According to r2SCAN+rVV10, KTl2ZnCl5 (P21) has a cell volume per atom of 26.4 Å³ per atom.
At the r2SCAN level, EuMgTcH6 (F-43m) shows a formation energy of -0.39 eV atom⁻¹.
At the r2SCAN+rVV10 level, Cs2TcI6 (Fm-3m) shows a cell volume per atom of 41.0 Å³ per atom.
According to r2SCAN, UTaO5 (Pma2) has a density of 8.41 g cm⁻³, an energy relative to competing phases of 21 meV atom⁻¹ and a cohesive energy (E_coh) of 7.26 eV atom⁻¹.
According to r2SCAN+rVV10, RbNi4O8 (Cmcm) (remark: the magnetic order is undecided) has a magnetization M of 0.08 μB/atom.
At the PBE level, CaZrCoSi (P4/nmm) shows a cell volume per atom of 21.5 Å³ per atom.
At the PBE level, NbON (Pmmn) shows a formation energy of -1.63 eV atom⁻¹.
At the r2SCAN level, Y2TeI4 (C2/m) shows a magnetization M of 0.00 μB/atom.
At the r2SCAN level, CuCo2O4 (I41/amd) shows a density of 6.35 g cm⁻³, an energy relative to competing phases of -24 meV atom⁻¹ and a cohesive energy (E_coh) of 4.72 eV atom⁻¹.
According to r2SCAN, GdOF (P6_3/m) has a density of 6.24 g cm⁻³, an energy relative to competing phases of 185 meV atom⁻¹ and a cohesive energy (E_coh) of 6.50 eV atom⁻¹. Experimentally, GdOF (phase not stated) has a density of 7.67 g/cm³.
According to r2SCAN, LaMg2Ni7B2 (R-3m) has a density of 6.80 g cm⁻³, an energy relative to competing phases of 23 meV atom⁻¹, a cohesive energy (E_coh) of 4.68 eV atom⁻¹ and a density of states at the Fermi level of 0.48 per eV per atom.
According to r2SCAN+U+rVV10, orthorhombic La2CoO4 (Cmce) has a formation energy of -3.04 eV atom⁻¹.
At the r2SCAN level, NaCdIr2O6 (C2/m) shows a highest magnetic moment on any atom of 0.65 μ_B, a μ0M of 0.24 T, an abs(P(EF)) of 96 % and a ferromagnetic stabilization energy relative to the lowest competing magnetic order of 0.0 meV per magnetic atom.
At the PBEsol level, CsInSn2Te6 (P1) shows a B0 of 15 GPa, a shear elastic modulus of 8 GPa and an elastic modulus (E) of 20 GPa.
At the r2SCAN level, Ti2VC3 (Immm) shows a K0 of 282 GPa.
According to PBE, SnWO4 (P3_121) has a formation energy of -1.88 eV atom⁻¹. In experiments on SnWO4 (phase not stated), the formation enthalpy is -1163 kJ/mol, or -2.009 eV/atom (298 K).
According to r2SCAN, anatase-type ZrO2 (I41/amd) has a density of 4.75 g cm⁻³ and a cohesive energy (E_coh) of 7.48 eV atom⁻¹. In experiments on ZrO2 (monoclinic, P21/c), the cohesive energy is 7.562 eV per atom (0 K). In experiments on ZrO2 (phase not stated), the density is 5.89 g/cm³.
At the the free ion's multiplets level, LaYbSb (I4/mmm) shows an effective paramagnetic moment μ_eff of the isolated f-electron ion at 300 K of 0.00 μ_B.
At the r2SCAN level, Na(NH3)NH2 (Cm) shows a magnetization M of 0.00 μB/atom.
According to PBE, CeHf2O6 (P42/mnm) has a cell volume per atom of 13.9 Å³ per atom.
At the LDA level, Ta7Ni7B2P5 (Amm2) (compare: mixture) shows a LDA equilibrium volume of 11.85 Å³ per atom and an E_f (LDA) of -0.807 eV atom⁻¹.
At the r2SCAN+U level, NaNiZr2F11 (C2/m) shows a formation energy of -3.59 eV atom⁻¹.
According to r2SCAN+U, Ca7Fe2O10 (P-1) has a density of 3.48 g cm⁻³ and an energy relative to competing phases of 75 meV atom⁻¹.
According to r2SCAN, CsCuF4 (P4/nmm) has a density of 4.82 g cm⁻³, an energy relative to competing phases of -23 meV atom⁻¹ and a cohesive energy (E_coh) of 3.55 eV atom⁻¹.
At the r2SCAN+U level, MnHf(BO3)2 (R-3) shows a magnetization M of 0.00 μB/atom.
At the LDA level, Na2S (P-62m) (compare: structure) shows a LDA equilibrium volume of 19.72 Å³ per atom and an E_f (LDA) of -1.090 eV atom⁻¹. As measured, Na2S (Fm-3m) has a volume of 23.39 Å³/atom (diffraction) and a formation enthalpy of -364.8 kJ/mol, or -1.26 eV/atom (298 K).
At the PBE level, HoTa3WC5 (P6_3mc) shows a formation energy of -0.41 eV atom⁻¹.
At the r2SCAN level, NaClO4 (I4_1/a) (no spin) shows a cell volume per atom of 12.4 Å³ per atom. In experiments on NaClO4 (Cmcm), the volume is 13.58 Å³/atom (diffraction).
According to HSEsol, TlCaBr3 (Cmcm) has a calculated bandgap energy of 4.43 eV.
At the r2SCAN+DMFT on the frontier bands at 600 K, paramagnetic level, KNiBr3 (P63/mmc) (bands: r2scan, kelvin: 600) shows a band gap in the paramagnetic state (frontier-band DMFT) of 3.4 eV, a long-lived local moment along one axis from paramagnetic DMFT on the frontier bands of 2 μ_B and a single-axis instantaneous local moment (frontier-band DMFT) of 1.99 μ_B.
According to PBE, rhombohedral Sb (R-3m) has a calculated bandgap energy of 0.00 eV. When Sb (amorphous) is measured, the band gap is 0.1 eV.
At the r2SCAN level, AcCoO3 (Pm-3m) shows a cell volume per atom of 11.9 Å³ per atom.